With HSE06, we obtain for PbMgSSe [P-6m2, #187] a theoretical widest gap near the Fermi level of 1.218 eV and a theoretical gap between filled and empty levels of 1.218 eV.
With DD-r2SCANH, we obtain for CuY3GeSe7 [P63, #173] a theoretical widest gap near the Fermi level of 2.221 eV and a theoretical gap between filled and empty levels of 2.221 eV.
With HSE06, we obtain for a Si substitutional on P (Si_P) (site 2 of 2) in Na2CaP2O7 (sodium calcium pyrophosphate) [P-1, #2] (1 in 8) a theoretical widest gap near the Fermi level of 4.668 eV, a theoretical gap between filled and empty levels of 2.054 eV, a net spin moment of the cell of 1 μB and a largest spin moment on one atom of 0.471 μB.
With HSE06, we obtain for a Pt substitutional on Mg (Pt_Mg) in pseudobrookite magnesium dititanate (1 in 6) a theoretical widest gap near the Fermi level of 2.795 eV and a theoretical gap between filled and empty levels of 2.795 eV. In experiments on undoped MgTi2O5 (Cmcm), the band gap is 3.6 eV (298 K).
Calculations on a neutral Se antisite on the In site (Se_In) in a sheet of InSe2 (24-atom cell) with HSE06 yield a theoretical widest gap near the Fermi level of 0.705 eV and a theoretical gap between filled and empty levels of 0.000 eV.
With HISS, we obtain for a Co substitutional on Cd (Co_Cd) in chalcopyrite cadmium germanium phosphide [I-42d, #122] (1 in 10) a theoretical widest gap near the Fermi level of 2.072 eV, a theoretical gap between filled and empty levels of 2.072 eV, a net spin moment of the cell of 3 μB and a largest spin moment on one atom of 2.573 μB. In the lab, undoped CdGeP2 (I-42d) shows a band gap of 1.8 eV (0 K).
Calculations on MoLa2O6 [I41/acd, #142] with DD-PBE0 yield a theoretical widest gap near the Fermi level of 4.651 eV and a theoretical gap between filled and empty levels of 4.651 eV. Experimentally, it has an optical gap of 3.65 eV (at an unstated temperature, by reflection spectroscopy, on a powder).
Calculations on a Hg substitutional on Al (Hg_Al) in Al2InSc3N6 [Pmmm, #47] (1 in 8) with HSE06 yield a theoretical widest gap near the Fermi level of 1.609 eV and a theoretical gap between filled and empty levels of 0.000 eV.
Calculations on Mg2Si2P3As [C2, #5] with HSE06 yield a theoretical widest gap near the Fermi level of 1.957 eV and a theoretical gap between filled and empty levels of 1.957 eV.
With HSE06, we obtain for a neutral O interstitial in K2Ag2TiS4 [C222] (36-atom cell) a theoretical widest gap near the Fermi level of 2.486 eV and a theoretical gap between filled and empty levels of 2.486 eV.
With HSE06, we obtain for SnHgTl2Se4 [I-42m, #121] a theoretical widest gap near the Fermi level of 1.307 eV and a theoretical gap between filled and empty levels of 1.307 eV. As measured, it has a band gap of 1.26 eV.
Calculations on a neutral N antisite on the C site (N_C) in a sheet of CoC4N2H4Cl2 (26-atom cell) with LDA (remark: doubtful: the moment doesn't fit the electron count, so bands are partly filled on this k-mesh) yield a theoretical widest gap near the Fermi level of 0.492 eV and a theoretical gap between filled and empty levels of 0.000 eV.
With HSE06, we obtain for Re substituting for Mn in quadruple perovskite CaCu3Mn4O12 [Im-3] (1 in 8) (remark: doubtful) a theoretical widest gap near the Fermi level of 0.280 eV, a theoretical gap between filled and empty levels of 0.000 eV, a net spin moment of the cell of 18 μB and a largest spin moment on one atom of 3.188 μB.
Calculations on a Sc substitutional on In (Sc_In) in wolframite indium tantalate (1 in 4) with HSE06 yield a theoretical widest gap near the Fermi level of 5.356 eV and a theoretical gap between filled and empty levels of 5.356 eV.
Calculations on a Se substitutional on Br (Se_Br) (next to 3 Pb) in a sheet of Pb2CaBr6 (1 in 18) with HISS yield a theoretical widest gap near the Fermi level of 2.400 eV, a theoretical gap between filled and empty levels of 1.534 eV, a net spin moment of the cell of 1 μB and a largest spin moment on one atom of 0.607 μB.
Calculations on a neutral Sr vacancy defect (Vac_Sr) (site 1 of 2) in Sr3RaS4 [Cmmm, #65] (32-atom cell) with PBEsol yield a theoretical widest gap near the Fermi level of 2.161 eV and a theoretical gap between filled and empty levels of 0.000 eV.